Simulation summary

When KBa2NbS4F2 (space group P-1) is calculated with r2SCAN+rVV10, the cell volume per atom is 27 Å^3/atom.

When TlLaS₂ (space group R3̄m, #166) is calculated with r2SCAN+rVV10, the cell volume per atom is 29 Å^3/atom.

We ran r²SCAN on ZrVO₃(PO₄) (space group Pca2₁, #29) and found that its static dielectric constant ε_0 is 11.

We ran anisotropic Eliashberg theory in PBEsol on NaCaAu2P2 (space group P-3m1) and found that its T_c (aniso. Eliashberg) is 0.0 K.

When ordered Hf₀.₅Zr₀.₅NI (space group Pmm2, #25) is calculated with r2SCAN+D4, the electron effective mass m* is 0.47 m0.

When ZrRe₂ (space group P6₃/mmc, #194) is calculated with r²SCAN, the ⟨σ_abs⟩/V over the 700–1350 nm band for a small sphere in H₂O is 3.0 μm² per μm³ and the ⟨σ_abs⟩/V over the 400–700 nm band for a small sphere in H₂O is 10.6 μm² per μm³.

We ran r2SCAN+U+rVV10 on Li₂MnBr₄ (space group Cmmm, #65) and found that its cell volume per atom is 23 Å^3/atom.

When CuInS2 (tetragonal, I-42d) is measured, the band gap is 1.5 eV (direct). When CuAu-ordered CuInS2 (space group P-4m2) is calculated with HSE06, the calculated smallest direct band-gap energy E_g,dir is 1.12 eV.

When W2O5Cl2 (space group C2/m) is calculated with r2SCAN+D4, the calculated E_P at the smallest direct gap is 1.60 eV.

We ran r2SCAN+D4 on NbNS (space group Pmmn, #59) and found that its enthalpy of formation is -1.1 eV atom⁻¹.

We ran isotropic Eliashberg theory in PBEsol on Li₂MgIn (space group Fm3̄m, #225) and found that its superconducting transition temperature from isotropic Eliashberg theory is 0.2 K.

When MgCdPtO4 (space group Imma) (temperature: 300) is calculated with Boltzmann equation in PET-MAD, on a structure that the potential relaxed and DFT didn't, the average lattice thermal conductivity at 300 K from the Boltzmann transport equation with a machine-learned potential is 12.38 W/m·K, the maximum directional lattice thermal conductivity κ_lat at T = 300 K (BTE with MLIP force constants) is 17.15 W/m·K, the smallest eigenvalue of κ_lat (ML potential, phonon BTE, T = 300 K) is 9.64 W/m·K, the max-to-min anisotropy ratio of the phonon thermal conductivity at 300 K from BTE calculations with a machine-learned force field is 1.78, the κ_L,avg (300 K, isotopically pure, BTE, MLIP) is 12.64 W/m·K and the MLIP-predicted mean relative line width of the phonon modes at 300 K from the Peierls-Boltzmann equation is 1.2 %.

We ran r2SCAN+rVV10 on Cs2TlScF6 (space group Fm-3m) and found that its cell volume per atom is 20 Å^3/atom.

When LiRhF₄ (space group P2₁/c, #14) is calculated with r²SCAN, the cell volume per atom is 11 Å^3/atom.

We ran the Bethe-Salpeter equation (on r2SCAN's bands) on Rb2HfSe3 (space group R-3) (gap: G0W0) and found that its BSE-calculated electron–hole binding energy of the lowest-lying spin-singlet exciton is 0.407 eV, its splitting between the lowest singlet exciton and the first bright exciton is 0.000 meV, its energy difference ΔE between the first non-dark singlet state and the lowest singlet state is 0.000 meV, its total oscillator strength of the lowest bright exciton is 1.01 per nm³ and its lowest bright exciton oscillator strength for optimally polarised light is 1.5 per nm³.

We ran Boltzmann equation in PET-OMat, on a structure that the potential relaxed and DFT didn't on LiTm₂PS₂ (space group P6₃mc, #186) (temperature: 300) and found that its coherence fraction κ_C/κ_L at 300 K (MLIP, BTE) is 2 %, its proportion of heat-carrying phonon scattering due to 4-phonon interactions at 300 K (Peierls-Boltzmann equation, machine-learning force field) is 9 % and its phonon MFP at 50% of cumulative κ_L at 300 K from the Boltzmann transport equation with an MLIP is 33.1 nm.

When VO₂(ClO₂) (space group Cc, #9) is calculated with r²SCAN, the high-frequency dielectric constant is 4.41.

Experimentally, Bi2GeTe4 (R-3m) has an optical gap of 0.23 eV (298 K). When Bi₂GeTe₄ (space group R3̄m, #166) is calculated with HSE06, the calculated bandgap energy is 0.9 eV.

When Mo₃Si₄ (space group I4/mmm, #139) is calculated with r2SCAN+rVV10, the enthalpy of formation is -0.2 eV atom⁻¹.

When YInSb2O8 (space group P-31m) is calculated with HSE06, the calculated smallest direct band-gap energy E_g,dir is 4.05 eV, the calculated band-gap energy (incl. SOC) is 3.97 eV, the density ρ is 6.19 g/cc and the E_compound − E_competing phases is 39 meV/atom.

We ran r2SCAN+rVV10 on Ta₃O₇F (space group Cmmm, #65) and found that its density ρ is 7.21 g/cc and its E_coh is 7.28 eV atom⁻¹.

We ran HSE06, on the structure from r2SCAN on ScBeAsSe (space group P3m1, #156) and found that its HSE06 electronic dielectric constant is 10.07.

When Ba₃Ag₂Te₄ (space group Cm, #8) is calculated with r2SCAN+rVV10, the electron effective mass m* is 0.35 m0.

We ran r²SCAN on CuAsP (space group P2₁/c, #14) and found that its static dielectric constant ε_0 is 18.

We ran phonons alone in r2SCAN, at 300 K on ZrSnPo (space group P4/nmm, #129) and found that its electron λ_mfp (300 K, r2SCAN) is 19.1 nm.

We ran HSE06 on In₇Te₁₀ (space group R32, #155) and found that its calculated smallest direct band-gap energy E_g,dir is 1.73 eV.

When Nb3Re3AlSi2 (space group P-62m) is calculated with PBE, the enthalpy of formation is -0.4 eV atom⁻¹.

We ran r²SCAN on GaTiO3I (space group R-3) and found that its density ρ is 3.78 g/cc, its E_compound − E_competing phases is 29 meV/atom and its E_coh is 5.23 eV atom⁻¹.

We ran PBE on BaRh2Ge2 (space group I4/mmm) and found that its magnetic moment per atom is 0.0 μB/atom.

Experimentally, ICl3 (P-1) has a volume of 29.24 Å³/atom (123 K, diffraction). When ICl3 (space group P-1) is calculated with r2SCAN+D4, the cell volume per atom is 31 Å^3/atom.

Experiment gives Ga2S3 (Cc) a volume of 21.34 Å³/atom (294 K, diffraction). We ran r2SCAN+D4 on Ga2S3 (space group R-3m) and found that its cell volume per atom is 19 Å^3/atom.

We ran HSE06 on CdCN2 (space group I-4m2) and found that its calculated smallest direct band-gap energy E_g,dir is 4.40 eV.